Computed values

Formula	Symmetry	System	Method	Result	experimental value
calcium lithium arsenide CaLiAs	P6̄2m	-	PBE	B0 45 GPa	-
manganese iron oxide MnFeO₃	R3c	at a pressure of 3 GPa	PBE	net magnetization 1.48 Bohr magnetons per atom	-
PbAs2Nb2O9	I4/mmm	-	PBE+D3(BJ)	mean atomic volume 12.5 Å³ per atom	-
indium gallium aluminum oxide In₂GaAlO₆	P6̄m2	+1% biaxial strain parallel to (112̄0)	rSCAN	theoretical smallest direct gap 2.666 eV	-
RuCrCN	P6₃mc	-	PBEsol	DOS near EF (about ±0.2 eV) 0.678 states/eV per atom	-
silver manganese fluoride AgMn₃F₇	Imma	-	PBE+U	mean atomic volume 14.3 Å³ per atom	-
Sc2InN3	P-3m1	+2.4% shear strain between [0001] and [1-100]	HSE06	theoretical band-gap energy 1.51 eV	-
niobium vanadium sulfide NbVS₄	P6̄m2	-	PBE+D3(BJ)	DOS near EF (about ±0.2 eV) 0.615 states/eV per atom; spin polarization P close to the Fermi level -19.08 %; highest spin magnetic moment among all atomic sites 0.799 μ_B	-
K₃CO₃F	R3̄c	(101̄0) plane strained biaxially by +2%, remaining dimensions unchanged	PBE	theoretical smallest direct gap 3.696 eV	-
Ca4PBiO	I4mm	-0.5% biaxial strain in the (100) plane	HSE06@PBE	theoretical smallest direct gap 2.042 eV	-
titanium tantalum silicide TiTaSi₄	Amm2	-	r2SCAN	DOS near EF (about ±0.2 eV) 0.391 states/eV per atom	-
Ca2TiSiO6	Fm-3m	+4.5% biaxial strain in the (001) plane	r2SCAN+D3(BJ)	mean atomic volume 10.7 Å³ per atom	unstrained Ca2TiSiO6 (Fm-3m): volume = 10.17 Å³/atom (diffraction)